Computed values

Calculations on CuCd2InSe4 (010) (Cm) (4.2-Å-thick slab) with PBEsol yield a calculated lowest direct bandgap of 1.329 eV. Experimentally, bulk CuCd2InSe4 (alloy, F-43m) has a band gap of 1.05 eV.

With HSE12, we obtain for a neutral C-site vacancy in TiMnGaC (P-6m2) (periodic cell with 32 atoms) a DOS near E_F (about ±0.4 eV) of 0.300 states/eV per atom, a spin polarization around the Fermi energy of 12.85 %, a total magnetic moment per cell of 27.12 μB and a max. atomic spin moment m_s of 3.571 μB.

With r²SCAN, we obtain for SrAg4Ge2 (P2/m) a unit-cell parameter a of 4.443 Å, a cell parameter along the b axis of 4.451 Å and a cell length c of 7.544 Å.

Calculations on a neutral Pd vacancy (site 4 of 5) in ScPd14Zn (P4/mmm) (32-atom cell) with r²SCAN yield a DOS near E_F (about ±0.4 eV) of 0.995 states/eV per atom.